First-principles data

1. ordered Ga0.25Al0.75N (space group Pm, #6): PBEsol hole conductivity effective mass (directional harmonic mean) 0.717 mₑ
2. Zn2SiGeN4 (space group Pc), +2% biaxial strain in the (001) plane, other dimensions held: PBEsol hole conductivity effective mass (directional harmonic mean) 1.090 mₑ, ⟨σ∥⟩ (tension positive) 8.637 GPa
3. Sr2TiZrO6 (space group P4/mmm): PBE+U (remark: doubtful) hole conductivity effective mass (directional harmonic mean) 1.291 mₑ
4. ordered W0.25Mo0.75Se2 (space group Pmm2, #25): r2SCAN+rVV10 hole conductivity effective mass (directional harmonic mean) 0.912 mₑ
5. CdInAlO4 (space group R3m, #160), (11-20) plane strained biaxially by +1.6%, remaining dimensions unchanged: revPBE+D3 (remark: doubtful) hole conductivity effective mass (directional harmonic mean) 2.889 mₑ
6. Pb2ZnSe3 (space group P3m1, #156): PBEsol hole conductivity effective mass (directional harmonic mean) 0.537 mₑ
7. SnSe, sheet, -1% biaxial strain in its plane: revPBE hole conductivity effective mass (directional harmonic mean) 0.181 mₑ, E_strained − E_unstrained 1.293 meV per atom, avg. in-plane σ2D (tension > 0) -0.438 N/m
8. Ba2YTaF12 (space group C222, #21): LDA (remark: doubtful) hole conductivity effective mass (directional harmonic mean) 4.913 mₑ
9. cubic perovskite KNbO3, uniaxially strained by -2.4% along [111], zero transverse strain: rev-vdW-DF2 (remark: doubtful) hole conductivity effective mass (directional harmonic mean) 1.449 mₑ
10. ordered AlP0.25As0.75 (space group Cm, #8), (001) biaxial strain, ε = -0.75%: GLLB-SC hole conductivity effective mass (directional harmonic mean) 0.387 mₑ
11. ScAsSe2Te (space group R3m, #160): PBE+D3(BJ) (remark: doubtful: the gap is so narrow that the bands may be inverted) hole conductivity effective mass (directional harmonic mean) 0.128 mₑ
12. LiNbO3 (space group C2/m), -0.75% biaxial strain in the (010) plane: PBE hole conductivity effective mass (directional harmonic mean) 1.577 mₑ, E_strained − E_unstrained 0.601 meV per atom, ⟨σ∥⟩ (tension positive) -0.856 GPa
13. Nb2O5 (space group Pmmn, #59): PBEsol hole conductivity effective mass (directional harmonic mean) 2.172 mₑ
14. Ba3HfZr2O9 (space group Cmmm), +3% biaxial strain in the (001) plane, other dimensions held: PBEsol (remark: doubtful) hole conductivity effective mass (directional harmonic mean) 1.237 mₑ
15. wurtzite ZnS, uniaxially strained by -3.6% along [11-20], zero transverse strain: PBEsol+D3(BJ) hole conductivity effective mass (directional harmonic mean) 0.455 mₑ, E_strained − E_unstrained 10.62 meV per atom, uniaxial stress σ (positive in tension) -5.056 GPa; vs experiment: unstrained ZnS (P63mc): hole mass = 0.49 m_e (in the basal plane, top)
16. ordered Mg0.5Cd0.5Te (space group P3m1, #156), (0001) biaxial strain, ε = -1.5%: WC hole conductivity effective mass (directional harmonic mean) 0.278 mₑ
17. SrPbTi2O6 (space group P4/mmm), +2% biaxial strain in the (001) plane, other dimensions held: LDA (remark: doubtful) hole conductivity effective mass (directional harmonic mean) 1.621 mₑ
18. HfZr2S3Se3 (space group P3m1, #156): rev-vdW-DF2 hole conductivity effective mass (directional harmonic mean) 0.287 mₑ
19. LiHNb2O6 (space group R3, #146): PBEsol hole conductivity effective mass (directional harmonic mean) 1.762 mₑ
20. InGaAlP3 (space group Cm), -1.5% uniaxial strain along [010]: PBE hole conductivity effective mass (directional harmonic mean) 0.247 mₑ, E_strained − E_unstrained 1.825 meV per atom, uniaxial stress σ (positive in tension) -1.711 GPa
21. cubic perovskite PbSnO3 (space group Pm-3m, #221): PBEsol (remark: doubtful) hole conductivity effective mass (directional harmonic mean) 1.470 mₑ
22. ZrSiO4 (space group Cmmm, #65), P = 6 GPa: GLLB-SC hole conductivity effective mass (directional harmonic mean) 2.026 mₑ
23. ordered ZnS0.5Te0.5 (space group R3m, #160): PBEsol (remark: doubtful: the gap is so narrow that the bands may be inverted) hole conductivity effective mass (directional harmonic mean) 0.187 mₑ
24. ordered Ge0.25Si0.75O2 (space group Cmmm, #65): PBEsol hole conductivity effective mass (directional harmonic mean) 1.281 mₑ